Computed values

r²SCANh run on GaIn3O6 (R3), neutral F interstitial, 40-atom cell finished: calculated largest energy gap near the Fermi level = 2.307 eV, calculated HOMO-LUMO gap = 0.000 eV, total spin magnetic moment of the cell = 1 Bohr magnetons, largest local spin magnetic moment μ_spin = 0.137 Bohr magnetons
PBE+D3(BJ) run on 3R-TaS2 (R3m), two-dimensional structure, 1L finished: workfunction = 5.90 eV; vs experiment: TaS2 (P63/mmc): work function = 5.6 eV
DFT (PBEsol) run on magnesium cadmium chloride (MgCdCl4), neutral Cd vacancy (V_Cd) in a sheet, 24-atom supercell finished: VBM depth below vacuum = 7.47 eV
DFT (PBEsol) run on MnCdSSe (R3m) (remark: not the ground state; doubtful) finished: DOS within ~0.2 eV of EF = 0.181 states/eV per atom, electron spin polarization in an energy window around EF = 38.67 %